4H diamond (C), -0.8% uniaxial strain along [0001] / PBEsol (remark: without LO-TO splitting) / highest zone-center phonon: 1336 cm⁻¹; vs measured: unstrained C (diamond, Fd-3m): highest zone-centre phonon = 1332 cm⁻¹ (single crystal, T2g, Raman)
HgZnS2 in P3m1, trigonal, +3% uniaxial strain along [11-20], other dimensions held / Stillinger-Weber (force field) (remark: without LO-TO splitting) / highest zone-center phonon: 436 cm⁻¹
Li2AuAlN2 in Pmn21, orthorhombic / PET-MAD-S 1.6 (machine-learned potential) (remark: without LO-TO splitting) / highest zone-center phonon: 782 cm⁻¹
LaB2 in P6/mmm, hexagonal, +3% biaxial strain in the (11-20) plane, other dimensions held / PBEsol (remark: without LO-TO splitting) / highest zone-center phonon: 578 cm⁻¹
Co4HfTaGe4 in Cmmm / MACE-MPA-0 (machine-learned potential) (remark: without LO-TO splitting) / highest zone-center phonon: 341 cm⁻¹
TaP in I41md, tetragonal, +2.25% shear strain between [100] and [001] / PBEsol (remark: without LO-TO splitting) / highest zone-center phonon: 411 cm⁻¹; vs measured: unstrained TaP (non-centrosymmetric body-centred tetragonal (NbAs type), I41md): highest zone-centre phonon = 410.9 cm⁻¹ (single crystal, 300 K, polarized micro-Raman)
anatase-type ZrO2 / PET-OMAD-S (machine-learned potential) (remark: without LO-TO splitting) / highest zone-center phonon: 604 cm⁻¹; vs measured: ZrO2 (monoclinic, P21/c): highest zone-centre phonon = 757 cm⁻¹ (highest Raman-active mode, Raman spectroscopy)
GaAlAs2 in P3m1, trigonal / PBE (remark: without LO-TO splitting) / highest zone-center phonon: 358 cm⁻¹